Computed values

| compound | space group | system | theory | bulk modulus [GPa] | measured |
|---|---|---|---|---|---|
| fcc palladium | - | - | r2SCAN+rVV10 | 196 | bulk modulus 189 GPa (fcc, 293 K, adiabatic) |
| rhenium tetraboride | P63/mmc, no. 194 | - | r2SCAN, Reuss's bound, as under hydrostatic pressure | 312 | - |
| scheelite hafnium germanate | - | - | DFT (r2SCAN) | 243 | bulk modulus 242 GPa |
| alpha-bismuth triborate | C2, no. 5 | - | BEEF-vdW | 52 | bulk modulus 38 GPa (high-pressure powder XRD) |
| hcp technetium | - | - | PBEsol, Reuss's bound at 300 K, on the crystal relaxed again in that | 317 | bulk modulus 278 GPa (hcp, polycrystal, 298 K) |
| fluorite-type strontium chloride | Fm-3m, no. 225 | - | vdW-DF2 | 35 | bulk modulus 36.2 GPa |
| cubic barium fluoride | Fm-3m, no. 225 | - | r2SCAN0 | 63 | bulk modulus 56.4 GPa (300 K) |
| half-Heusler titanium nickel tin | - | geometry: r2SCAN | RPA | 118 | bulk modulus 124.9 GPa |
| akimotoite (magnesium metasilicate) | - | - | revTPSS | 201 | bulk modulus 208 GPa (Brillouin scattering) |
| grossular garnet Ca3Al2Si3O12 | - | - | hybrid DFT (HSE06) | 168 | bulk modulus 166.6 GPa (grossular garnet, 300 K, isothermal) |
| theta-copper dialuminide | I4/mcm, no. 140 | - | DFT (r2SCAN) | 114 | bulk modulus 113.4 GPa (4.2 K, ultrasonic pulse-echo) |
| lithium azide | C2/m, no. 12 | - | r2SCAN+D3 | 42 | bulk modulus 19.1 GPa (equation of state) |